Simulation summary

Task: estimate the PW91 result for tetragonal NbBi [I41md] (+1.6% biaxial strain in the (001) plane).
Answer: volume 23.6 Å³/atom

Task: estimate the revTPSS result for rhombohedral lithium bismuthate (LiBiO3) [R-3].
Answer: hole mass (harmonic mean over directions) 2.683 m_e

Q: What does DFT-PBE give for tetragonal Co2FeAl [P4/mmm]?
A: The formation energy is -0.32 eV/atom.
Measurements on Co2FeAl (alloy, Pm-3m) find a formation enthalpy of -90 kJ/mol (298 K, high-temperature direct synthesis calorimetry).

Q: What does DFT (r2SCAN) give for Y3Au3Sb4 [I-43d] (-1.2% biaxial strain in the (001) plane)?
A: The volume is 24.0 Å³/atom.
When unstrained Y3Au3Sb4 (I-43d) is measured, the volume is 23.66 Å³/atom (diffraction).

Q: What does PET-OMat-S (machine-learned potential) give for Hg2Zn3SeTe4 [Imm2] (-1.5% biaxial strain in the (001) plane)?
A: The volume is 30.7 Å³/atom.

Task: estimate the DFT-PBEsol result for monoclinic TiGeSi [C2/c] (+1.6% biaxial strain in the (001) plane).
Answer: calculated band gap 0.00 eV

Task: estimate the DFT (LDA) result for cubic barium stannate [Pm-3m].
Answer: bulk modulus 164 GPa
Experimentally, it has a bulk modulus of 145.87 GPa (ceramic, 298 K, 95% dense, derived from measured E and G).

Task: estimate the DFT-PBEsol result for VPt3 [Pm-3m] (on the lattice of FePt3) (remark: doubtful).
Answer: density of states within about 0.2 eV of the Fermi level 1.054 states/eV per atom